Computed values

gamma-CuBr [F-43m], at 0.5 GPa by PBEsol => volume per atom 21.6 Å³ per atom; vs measured: CuBr (F-43m) at ambient pressure: volume = 23.09 Å³/atom (diffraction)
NaGaGeSe₂S₂ [No. 5] by PET-OMAD-S (machine-learned potential) => volume per atom 25.6 Å³ per atom
GaBr₂I [No. 194], -1.5% (112̄0) biaxial strain by LDA (remark: doubtful: it relaxed to a cell whose proportions differ from the given one's by over 8%) => volume per atom 35.3 Å³ per atom
NiAl₂ [No. 225] by LDA => volume per atom 14.5 Å³ per atom
TiAg2In [Fm-3m] by PBEsol => volume per atom 17.5 Å³ per atom
KAgF₂ [No. 166] by BEEF-vdW => volume per atom 24.4 Å³ per atom
ordered Ba₀.₂₅Ca₀.₇₅O [No. 123] by LDA => volume per atom 15.2 Å³ per atom
PdGeTe [Pmn21] by optPBE-vdW => volume per atom 22.8 Å³ per atom